{"compound": "Sn2S2SeTe", "space_group": "#156", "system": "Sb_Te, under -0.75% of biaxial strain in the (0001) plane (on the ordered crystal's own axes), 1 in 4", "method": "PBE+D3(BJ)", "substitution energy [eV]": 0.08}
{"compound": "ScInAlN3", "space_group": "#156", "method": "DFT-PBE", "unit cell dimension a [Å]": 3.151, "c [Å]": 7.690}
{"compound": "Cu3Au-type AuAg3", "method": "DFT (LDA)", "density of states within about 0.4 eV of the Fermi energy [states/eV per atom]": 0.266}
{"compound": "(010)-oriented Li3Ga2AlO6 surface", "space_group": "#12", "system": "13.0 Å film", "method": "DFT-PBEsol", "average nearest-neighbor distance ⟨d_NN⟩ [Å]": 1.949, "vertical distance between the film's topmost and bottommost nuclei [Å]": 11.44, "minimum interatomic distance [Å]": 1.835}
{"compound": "Sn2NBr", "space_group": "Pmn21", "system": "sheet, 2 layers", "method": "PBE0@PBE", "calculated electronic band gap [eV]": 1.31}
{"compound": "fluorite-type CoSi2", "space_group": "#225", "system": "Pt_Co, 1 in 8", "method": "DFT-PBE", "density of states within about 0.4 eV of the Fermi energy [states/eV per atom]": 0.321}
{"compound": "(311)-oriented Al surface", "system": "10.9 Å film", "expt.": "Al (Fm-3m): mean surface energy = 1.1 J/m² (300 K, approximate)", "method": "PET-OMAD-S (machine-learned potential)", "γ_surf [J m-2]": 1.11}
{"compound": "Cd4MgZnSe2Te4", "space_group": "#156", "method": "PET-OMAD-S (machine-learned potential)", "shear modulus (VRH average) [GPa]": 14.79, "aggregate Young's modulus Y (VRH) [GPa]": 39.83, "single-crystal elastic constant C11 [GPa]": 66.84, "single-crystal elastic constant C12 [GPa]": 33.12, "single-crystal elastic constant C13 [GPa]": 29.26, "single-crystal elastic constant C33 [GPa]": 71.96}
{"compound": "sulvanite Cu3NbS4", "space_group": "#215", "system": "neutral Nb_Cu, 32-atom cell, from the pure elements", "method": "MACE-MPA-0 (machine-learned potential)", "formation enthalpy [eV]": 0.31}
{"compound": "Hf2SSe2Te", "space_group": "#156", "system": "neutral V_Hf (next to 3 Se and 3 Te), 24-atom cell", "method": "r2SCAN+D3(BJ)", "remark": "doubtful", "density of states within about 0.4 eV of the Fermi energy [states/eV per atom]": 0.166}
{"compound": "(11-20)-oriented TiSiC2 surface", "space_group": "#156", "system": "6.5 Å film", "method": "DFT-PBE", "ionisation energy [eV]": 4.23}
{"compound": "ScInYGaN4", "space_group": "#10", "system": "neutral V_Y, 32-atom cell, from the pure elements", "method": "BLYP", "remark": "doubtful: it includes the strain energy of another functional's geometry", "formation enthalpy [eV]": 6.91}
{"compound": "hcp Cd", "space_group": "P63/mmc", "method": "DFT-PBEsol", "density of states within about 0.4 eV of the Fermi energy [states/eV per atom]": 0.241}
{"compound": "NaLiGa8", "space_group": "#12", "method": "PET-OMat-S (machine-learned potential)", "volume per atom [Å3/atom]": 20.1}
{"compound": "PtNiGeSi", "system": "(110)-oriented film, about 7 Å thick ({110} on the underlying tetragonal axes), with Ti for the outermost Ge", "method": "DFT-PBE", "work function Φ [eV]": 4.34}
{"compound": "BaHfAl4", "space_group": "#160", "system": "neutral Ba_i, under +1% of biaxial strain in the (111) plane, 24-atom cell, from the pure elements", "method": "DFT-PBE", "remark": "doubtful", "formation enthalpy [eV]": 5.14}
{"compound": "zinc-blende MgSe", "method": "PET-OMAD-S (machine-learned potential)", "volume per atom [Å3/atom]": 26.2}
{"compound": "(100)-oriented InAl2SbAs2 surface", "space_group": "#44", "system": "4.2 Å film", "method": "DFT (r2SCAN)", "ionisation energy [eV]": 5.36}
{"compound": "(111)-oriented Mn surface", "space_group": "#225", "system": "14.0 Å film", "method": "DFT (LDA)", "remark": "doubtful: it includes the strain energy of another functional's geometry", "γ_surf [J m-2]": 3.02}
{"compound": "K3LiGe4", "space_group": "#62", "system": "Na_K (16-fold site), 1 in 12", "method": "HSE06@PBE", "calculated maximum bandgap in the neighbourhood of the Fermi energy [eV]": 1.516, "calculated ε(lowest unoccupied) − ε(highest occupied) [eV]": 1.516}
{"compound": "(100)-oriented polar orthorhombic ZrO2 surface", "system": "10.5 Å film", "expt.": "ZrO2 (monoclinic, P21/c): mean surface energy = 1.9 J/m² (surface enthalpy, derived from calorimetric data)", "method": "DFT-PBE", "remark": "doubtful: it includes the strain energy of another functional's geometry", "γ_surf [J m-2]": 1.11}
{"compound": "Ba2SnPbO6", "space_group": "I4/m", "method": "SevenNet-l3i5 (machine-learned potential)", "highest zone-center phonon frequency of the computed cell [1/cm]": 623.4}
{"compound": "TaC", "space_group": "#139", "expt.": "TaC (Fm-3m): plasma energy = 7.9 eV (fit to optical phase data)", "method": "DFT-PBEsol", "density of states within about 0.4 eV of the Fermi energy [states/eV per atom]": 0.311, "direction-averaged Drude plasma frequency [eV]": 8.286, "intraband plasma frequency ω_p (E ∥ ab) [eV]": 8.298, "unscreened plasma frequency along c [eV]": 8.262, "(ρλ)_avg over directions [10⁻¹⁶ Ω m²]": 6.963, "basal-plane ρλ [10⁻¹⁶ Ω m²]": 6.939}
{"compound": "(010)-oriented WMo3 surface", "space_group": "#71", "system": "6.7 Å film", "method": "DFT (LDA)", "remark": "doubtful: it includes the strain energy of another functional's geometry", "γ_surf [J m-2]": 3.40}
{"compound": "(111)-oriented Co3Fe surface", "space_group": "#221", "system": "6.0 Å film", "method": "DFT-PBEsol", "density of states within about 0.2 eV of the Fermi energy [states/eV per atom]": 0.939, "spin polarization near the Fermi level [%]": -66.22, "highest spin moment of any atom [μ_B]": 2.636}
{"compound": "AlIn3P4", "space_group": "#215", "system": "neutral P_In, 32-atom cell", "expt.": "AlIn3P4 (alloy, P63mc): band gap = 2.05 eV (nanostructure, 300 K, cathodoluminescence)", "method": "HSE06@PBE", "calculated maximum bandgap in the neighbourhood of the Fermi energy [eV]": 0.806, "calculated ε(lowest unoccupied) − ε(highest occupied) [eV]": 0.806}
{"compound": "ZnCd3Se4", "space_group": "#215", "method": "DFT-PBEsol", "volume per atom [Å3/atom]": 26.4}
{"compound": "(110)-oriented Cs2BrI surface", "space_group": "#123", "system": "9.3 Å film", "method": "PBE+SOC", "electron affinity [eV]": 1.50}
{"compound": "cubic CoZrF6", "system": "Sc_Zr, 1 in 4", "method": "DFT (r2SCAN)", "spin polarization near the Fermi level [%]": -100, "total spin magnetic moment of the cell [μ_B]": 13, "highest spin moment of any atom [μ_B]": 2.812}
{"compound": "B1 YSe", "system": "neutral H_i, 32-atom cell, Y-rich", "method": "DFT-PBEsol", "remark": "doubtful", "formation enthalpy [eV]": -0.09}
{"compound": "ZnTe", "expt.": "band gap = 2.25 eV (cubic, 300 K)", "method": "DFT (LDA)", "calculated minimum vertical band gap [eV]": 1.345}
{"compound": "Sr2NCl", "space_group": "#166", "system": "under +1% of biaxial strain in the (0001) plane", "expt.": "unstrained Sr2NCl (R-3m): a = 3.889, c = 20.898 Å (powder diffraction)", "method": "DFT-PBEsol", "unit cell dimension a [Å]": 3.892, "c [Å]": 20.76}